{"compound": "wadsleyite (magnesium orthosilicate)", "space_group": "Imma, orthorhombic", "method": "WC", "theoretical band gap [eV]": 4.79, "experiment": "Mg2SiO4 (forsterite, Pnma): optical gap = 7.5 eV (single crystal, onset of absorption, possibly excitonic, band gap may be higher, optical transmission)"}
{"compound": "C7H13Cl2N", "space_group": "P212121", "system": "at 2 GPa", "method": "r2SCAN+D3(BJ)-ATM", "theoretical smallest direct gap [eV]": 5.496}
{"compound": "NaBiS2", "space_group": "Cm", "method": "HSE", "volume [Å³ per atom]": 24.6}
{"compound": "GaIn₂Mg₃Sr₃", "space_group": "P-62m, hexagonal", "method": "r²SCAN", "density [g/cm³]": 3.949, "mean distance to the nearest neighbour [Å]": 3.162, "lattice constant a [Å]": 8.292, "lattice constant c [Å]": 4.485, "mean distance from the Sr site to its 11 nearest neighbours [Å]": 3.555}
{"compound": "ordered LiIn₀.₅Ga₀.₅S₀.₅Se₁.₅", "space_group": "P1, triclinic", "method": "HSE", "theoretical smallest direct gap [eV]": 3.033, "hole mass (harmonic mean over directions) [m_e]": 0.550}
{"compound": "Pd4Ge", "space_group": "P-1", "method": "PET-OMat-S (machine-learned potential)", "remark": "without LO-TO splitting", "highest zone-center phonon [cm⁻¹]": 223}
{"compound": "ordered GaAs₀.₅Sb₀.₅", "space_group": "Aem2, orthorhombic", "method": "r²SCAN", "lattice constant a [Å]": 8.364, "lattice constant b [Å]": 8.355, "lattice constant c [Å]": 11.76, "density [g/cm³]": 5.434, "mean distance to the nearest neighbour [Å]": 2.507}
{"compound": "tin (Sn)", "space_group": "Cmcm, orthorhombic", "system": "-1.5% biaxial strain in the (001) plane", "method": "GGA-PBEsol", "volume [Å³ per atom]": 37.0, "experiment": "unstrained Sn (I41/amd): volume = 27.05 Å³/atom (diffraction)"}
{"compound": "Mn₃B₄", "space_group": "Immm, orthorhombic", "system": "at 4 GPa", "method": "SevenNet-l3i5 (machine-learned potential)", "volume [Å³ per atom]": 7.9, "experiment": "Mn3B4 (Immm) at ambient pressure: volume = 8.24 Å³/atom (diffraction)"}
{"compound": "B1 zirconium nitride", "method": "MACE-MPA-0 (machine-learned potential)", "shear modulus (Hill average) [GPa]": 127.1, "Young's modulus (Hill average) [GPa]": 326.0, "elastic constant C11 [GPa]": 482.8, "elastic constant C12 [GPa]": 133.6, "elastic constant C44 [GPa]": 102.5, "Poisson's ratio (Hill average)": 0.283, "experiment": "shear modulus = 157 GPa (cubic rocksalt), Young's modulus = 510 GPa (fcc), C11 = 471 GPa (rock salt), C12 = 88 GPa (rock salt), C44 = 138 GPa (295 K, neutron scattering), Poisson's ratio = 0.25"}
{"compound": "ordered ScAs₀.₇₅P₀.₂₅", "space_group": "Pm-3m, cubic", "method": "GGA-PBEsol", "formation energy [eV per atom]": -1.45}
{"compound": "C₁₀H₅Cl₂NO₂", "space_group": "P-1, triclinic", "system": "at 3 GPa", "method": "r2SCAN-L", "remark": "doubtful", "electron effective mass [electron masses]": 5.75}